Computed values

BLYP predicts that kagome-staircase V₂Ni₃O₈ has a formation energy of -1.7 eV/atom. HSE06+D3 gives olivine MgLiPO₄ a calculated band gap of 7.8 eV. vdW-DF3-opt2 gives filled skutterudite Fe₄CeP₁₂ a magnetic moment of 0.0 μB/atom. When InCsCl3 (I4/m) is measured, the optical gap is 2.9 eV (charge-ordered distorted double perovskite, 300 K, optical absorbance in diamond anvil cell). r²SCANh predicts that tetragonal InCsCl₃ [No. 87] has a calculated band gap of 2.9 eV. hybrid DFT (HSE06) predicts that triclinic Ta₂Tl₄S₁₁ [No. 2] has a formation energy of -0.6 eV/atom. As measured, CuRh2S4 (Fd-3m) has a volume of 16.76 Å³/atom (diffraction). DFT (LDA) gives spinel CuRh2S4 [Fd-3m] a volume of 16 Å³/atom. PET-OMat (a learned potential that was trained on PBE), at its own relaxed structure and not DFT's predicts that D022 Al₃Nb has a volume of 16 Å³/atom. r²SCAN0 predicts that cubic In₃Gd [No. 221] has a volume of 25 Å³/atom. DFT (r2SCAN) gives Sr2AlNbO6 [Fm-3m] (on the r2SCAN+rVV10 structure) an electronic permittivity of 4.24. optB88-vdW gives sillenite TiBi₁₂O₂₀ a bulk modulus of 59 GPa. When SnCl2 (Pnma) is measured, the band gap is 3.9 eV. BLYP predicts that cotunnite-type SnCl2 [Pnma] (remark: it relaxed far from the starting structure) has a calculated band gap of 2.9 eV. When BaRuO3 (3C cubic perovskite, Pm-3m) is measured, the saturation moment per atom is 0.16 μB. AM05 predicts that 9R-BaRuO3 [R-3m] has a magnetic moment of 0.0 μB/atom. Experiment gives TbPO4 (I41/amd) a highest zone-centre phonon of 1048 cm⁻¹ (295 K, micro-Raman). optB88-vdW gives TbPO4 [I41/amd] (remark: without LO-TO splitting) a highest zone-center phonon of 1015 cm-1. When FeGdO3 (Pnma) is measured, a = 5.346, b = 5.6, c = 7.662 Å (orthorhombic perovskite, 293 K, Pbnm setting, powder XRD, on the paper's own axes). DFT (r2SCAN) predicts that orthorhombic FeGdO₃ has a lattice constant a of 5.617 Å, a lattice constant b of 7.657 Å and a lattice constant c of 5.332 Å. DFT (PBE) predicts that Cs2SnP2Se6 [P21/c] has a lattice constant a of 10.475 Å, a lattice constant b of 13.430 Å, a lattice constant c of 11.318 Å and a cell angle β of 94.69 degrees. Experimentally, In4Te3 (Pnnm) has a volume of 31.62 Å³/atom (diffraction). vdW-DF-cx predicts that In4Te3 [Pnnm] has a volume of 31 Å³/atom. As measured, Bi7O5F11 (C2) has a = 13.524, b = 5.529, c = 9.189 Å (293 K, powder X-ray diffraction, on the paper's own axes). r²SCAN+rVV10 gives monoclinic Bi₇O₅F₁₁ [No. 5] a lattice constant a of 13.468 Å, a lattice constant b of 5.470 Å, a lattice constant c of 9.134 Å and a cell angle β of 95.67 degrees. Experiment gives BaSe (Fm-3m) a band gap of 3.58 eV. DD-r²SCANH with spin-orbit coupling gives rock-salt BaSe [No. 225] (on the r2SCAN+rVV10 structure) a calculated band gap of 3.3 eV. B3LYP predicts that orthorhombic MoBr₃ [No. 59] (remark: it relaxed far from the starting structure) has a spin moment of Mo of 2.09 μB. As measured, VN (B1, Fm-3m) has a bulk modulus of 268 GPa (film on MgO substrate). BEEF-vdW gives rock-salt VN a bulk modulus of 270 GPa. Measurements on SnZrNi2 (Fm-3m) find a = 6.27 Å (MnCu2Al type (Heusler), X-ray powder diffraction). vdW-DF-cx predicts that full-Heusler SnZrNi₂ has a lattice constant a of 6.241 Å. In the lab, YbTe (Fm-3m) shows a volume of 32.31 Å³/atom (diffraction). DFT (PBEsol) gives YbTe [Fm-3m] a volume of 29 Å³/atom. Measurements on NiMn (P4/mmm) find a volume of 11.89 Å³/atom (diffraction). r²SCAN+D4 gives tetragonal NiMn [No. 123] a volume of 12 Å³/atom. When Se (P3221) is measured, the electronic permittivity is 8 (in the basal plane, 298 K, crystalline). revPBE gives trigonal Se [No. 154] (remark: it relaxed far from the starting structure) an electronic permittivity of 3.13. As measured, Ti (P63/mmc) has a shear modulus of 44 GPa (alpha, hcp, commercially pure), a Young's modulus of 116 GPa (hcp), a Poisson's ratio of 0.32 (α hcp), a C11 of 160 GPa (α (hcp), single crystal, 298 K), a C12 of 92 GPa (hcp, single crystal, 298 K) and a C13 of 69 GPa (α, hexagonal close-packed, single crystal, 298 K, adiabatic). revPBE+D3 predicts that alpha-Ti has an isotropic shear modulus of 52.0 GPa, an isotropic Young's modulus of 137 GPa, an isotropic Poisson's ratio of 0.316, an elastic constant C11 of 196 GPa, an elastic constant C12 of 90.3 GPa and an elastic constant C13 of 82.7 GPa. r²SCAN0 predicts that Ba(N3)2 [P21/m] has a volume of 16 Å³/atom. As measured, CeO2 (Fm-3m) has a shear modulus of 82.7 GPa (cubic fluorite, ceramic, ultrasonic shear sound speed and XRD density), a Young's modulus of 215 GPa (polycrystal, nanoindentation), a Poisson's ratio of 0.311 (cubic), a C11 of 403 GPa (Brillouin scattering) and a C12 of 105 GPa (Brillouin scattering). HSE06+D3 gives ceria (CeO₂) [No. 225] an isotropic shear modulus of 89.9 GPa, an isotropic Young's modulus of 237 GPa, an isotropic Poisson's ratio of 0.319, an elastic constant C11 of 417 GPa, an elastic constant C12 of 120 GPa and an elastic constant C13 of 120 GPa. optB88-vdW predicts that orthorhombic LaTe₃ [No. 63] has a volume of 33 Å³/atom. LC-ωPBE gives SnCs₂I₆ double perovskite (on the r2SCAN+rVV10 structure) a calculated band gap of 5.2 eV. Experimentally, Ag2CrO4 (Pnma) has a volume of 13.99 Å³/atom (diffraction). hybrid DFT (HSE06) predicts that Ag2CrO4 [Pnma] has a volume of 14 Å³/atom. Experimentally, CuF2 (P21/c) has a formation enthalpy of -539.8 kJ/mol, or -1.865 eV/atom (298.15 K, HCl solution calorimetry). LAK predicts that monoclinic CuF₂ has a formation energy of -2.1 eV/atom. revPBE+D3 gives Ba4Cu3Ge20 [Pm-3n] a formation energy of -0.3 eV/atom.